Ga<sub>10</sub>RuLa<sub>2</sub> (space group I4/mmm, No. 139)
functional: SOGGA
theoretical band gap: 0.0 eV

Ru (ruthenium) (space group Fm-3m, No. 225), biaxial ε<sub>∥</sub> = +0.5%, (111) plane
functional: LDA
theoretical band gap: 0.0 eV
expt.: unstrained Ru (P63/mmc): band gap = 0 eV (a metal, no gap)